Calculated properties

CsH2N (Cm, no. 8) | HSE06 | volume: 19.7 Å³ per atom
lanthanum palladium gallium arsenide (La2Pd2GaAs) (P-6m2, no. 187) | rev-vdW-DF2 | volume: 23.1 Å³ per atom
MgZn4STe4 (I-4) | MACE-MPA-0 (machine-learned potential) | volume: 28.5 Å³ per atom
tin dioxide (P2_1, no. 4) | HSE06 (remark: doubtful: this method may have relaxed the cell to another structure than the given one) | volume: 23.8 Å³ per atom [measured: SnO2 (P42/mnm): volume 11.91 Å³/atom (diffraction)]
CuAgCdSnS4 (I-4, no. 82) | PBEsol+D3(BJ)+U | volume: 21.5 Å³ per atom
intermetallic Ti4TaWAl6 (C2/m, no. 12) | AM05 | volume: 15.6 Å³ per atom
YNaSSe (Cmmm, no. 65) | r²SCAN+D3(BJ) | volume: 23.5 Å³ per atom
scandium lithium telluride (ScLiTe2) (R3m, no. 160) | r2SCAN | volume: 28.8 Å³ per atom
CaCuSb (P4/nmm) | HSE06 | volume: 23.2 Å³ per atom [measured: CaCuSb (P63/mmc): volume 23.29 Å³/atom (diffraction)]
intermetallic In3RhGa2 (Immm, no. 71) | MACE-MPA-0 (machine-learned potential) | volume: 20.8 Å³ per atom
MgScZnPt (P4mm) | PET-MAD-S 1.6 (machine-learned potential) | volume: 17.4 Å³ per atom
strontium magnesium sulfide (Sr4MgS5) (I4/mmm, no. 139) | SOGGA11 | volume: 26.5 Å³ per atom